First-principles data

Q: What does r2SCAN meta-GGA give for interstitial hydrogen (H_i) in V4C3 in Cmmm, No. 65?
A: The Δμ_tot of the cell upon incorporation of a single H atom is 0.00 μB.

Task: estimate the the study of a molecule's splitting in DFT (RPBE, on a path from the gas that only a learned potential relaxed) result for the (0001) surface of W6Fe7 in R-3m (remark: on the W side of (0001)).
Answer: activation barrier E_a for dissociating gaseous H2 on the surface, calculated with the RPBE functional 0.00 eV

As measured, HfGa (Pbcm) has a volume of 18.35 Å³/atom (diffraction).
Task: estimate the DFT (PBEsol) result for HfGa in Pbcm, No. 57 (compare: structure).
Answer: V_0 (PBEsol) 17.91 Å³ per atom and E_f (PBEsol) -0.558 eV atom⁻¹

Measurements on CoNi (alloy, Fm-3m) find a saturation moment per atom of 1.235 μB (magnetic induction).
Q: What does r2SCAN meta-GGA give for CoNi in R-3m?
A: The net spin moment is 1.27 Bohr magnetons per atom.

Q: What does r2SCAN+rVV10 give for Sr4ZrN4 in P-1?
A: The V/N is 19.5 Å³ per atom.

Q: What does the study of doping limits (r2SCAN, against HSE06's band edges) give for ErZnAsO in P4/nmm, No. 129?
A: The n-type doping limit (E_CBM − E_F) is 0.91 eV and the p-type doping limit relative to the valence band maximum is -0.64 eV.

Task: estimate the r2SCAN+U result for CaV(PO4)2 in C2/m, No. 12.
Answer: largest site-resolved magnetic moment 0.81 μB, magnetisation μ_0M 0.00 T and energetic preference for ferromagnetism over the lowest-lying alternative ordering -2 meV per magnetic atom

Q: What does r2SCAN meta-GGA give for the Ni4Ge3Si (0 0 1) surface in P2_1/m, No. 11 (remark: on (001), nearest to Ge and Ni)?
A: The r²SCAN barrier height ΔE‡ for dissociating adsorbed H2O is 1.07 eV, the dissociative adsorption barrier of gas-phase H2O (r2SCAN) is 0.55 eV, the adsorption energy ΔE_ads of H2O dissociated into neighboring fragments, calculated with r2SCAN is -0.58 eV and the E_TS for H2O dissociation in r2SCAN is 0.554 eV.

Task: estimate the r2SCAN meta-GGA result for the LaSbO4 (0 0 1) surface in P2_1/c, No. 14.
Answer: surface energy 1.19 J/m^2

Q: What does the study of a defect (r2SCAN, against HSE06's band edges, with one trapped carrier's self-interaction removed) give for interstitial chlorine (Cl_i) in CaGeO3 perovskite in Pnma, No. 62?
A: The energy of formation of the defect with the Fermi energy at the gap centre, in the growth limit that favours it is 7.72 eV and the interstitial E_f at E_F = E_g/2 (elemental chemical potential) is 6.52 eV.

Task: estimate the r2SCAN meta-GGA result for the La5Cu4As4O4Cl2 (0 0 1) surface in I4/mmm, No. 139.
Answer: workfunction 5.00 eV

Task: estimate the r2SCAN+rVV10 result for LaTh2As3 in Immm, No. 71.
Answer: elastic shear modulus 52 GPa and Young's modulus of elasticity 132 GPa

Q: What does r2SCAN meta-GGA give for hexagonal perovskite Ba5Ta4O15?
A: The high-frequency dielectric constant ε_∞ (r2SCAN) is 4.39.

Q: What does HSE06 hybrid DFT give for Ag2MgSiS4 in I-42m, No. 121?
A: The net spin moment is 0.00 Bohr magnetons per atom.

Task: estimate the r2SCAN+rVV10 result for Fe3Co in P4/mmm, No. 123.
Answer: elastic shear modulus 112 GPa and Young's modulus of elasticity 285 GPa

Task: estimate the HSE06 hybrid DFT result for NaNd(SeO4)2 in P-1, No. 2 (remark: 4f levels left out).
Answer: calculated direct band gap 5.85 eV

Q: What does r2SCAN+rVV10 give for a neutral selenium monovacancy (V_Se) in CdAlSbSe in R3m, No. 160 (in the selenium-rich limit)?
A: The energy of formation is 3.37 eV.

Task: estimate the r2SCAN+rVV10 result for Ti7Bi in I4/mmm, No. 139.
Answer: elastic shear modulus 43 GPa and Young's modulus of elasticity 115 GPa

Q: What does r2SCAN meta-GGA give for the MgAl2S4 (0 0 1) surface in Imma, No. 74 (remark: may be polar)?
A: The surface energy is 0.81 J/m^2.

Task: estimate the r2SCAN meta-GGA result for the ErWC2 (10-14) surface in R-3m, No. 166.
Answer: surface energy 1.13 J/m^2

Task: estimate the r2SCAN meta-GGA result for VNi6Ge in P4/mmm.
Answer: atomization energy per atom 4.77 eV atom⁻¹ and density of states at the Fermi energy 0.588 per eV per atom

Q: What does r2SCAN meta-GGA give for ZnBe31O32 in Fmm2, No. 42?
A: The net spin moment is 0.00 Bohr magnetons per atom.

Q: What does r2SCAN+rVV10 give for the (0001) surface of Sb2Te3 in R-3m?
A: The surface energy is 0.17 J/m^2.

Q: What does r2SCAN meta-GGA give for Ag7Cu(P2O7)4 in C2, No. 5?
A: The largest site-resolved magnetic moment is 0.71 μB and the magnetisation μ_0M is 0.00 T.

Task: estimate the r2SCAN+rVV10 result for stannite Cu2HgSiTe4 in I-42m.
Answer: formation energy -0.13 eV atom⁻¹

Task: estimate the DFT (PBEsol) result for the (10-1) surface of Cu2ZrTe3 in C2/m.
Answer: workfunction 4.29 eV

Task: estimate the r2SCAN+U result for LuVO3 perovskite.
Answer: elastic shear modulus 95 GPa and Young's modulus of elasticity 248 GPa

Q: What does r2SCAN meta-GGA give for ScTi2PN in Cmcm, No. 63?
A: The V/N is 13.5 Å³ per atom.

Task: estimate the r2SCAN meta-GGA result for the Pr2ErSi2 (2 1 0) surface in P4/mbm, No. 127.
Answer: surface energy 1.24 J/m^2

Task: estimate the r2SCAN meta-GGA result for LiTaN2 in R-3m, No. 166.
Answer: lowest antisite pair formation energy 0.08 eV

Q: What does r2SCAN meta-GGA give for ZrIrAs in Pnma?
A: The bulk elastic modulus is 207 GPa.

Task: estimate the r2SCAN meta-GGA result for the Ni3Pt2 (-1 2 1) surface in P-1, No. 2.
Answer: workfunction 5.09 eV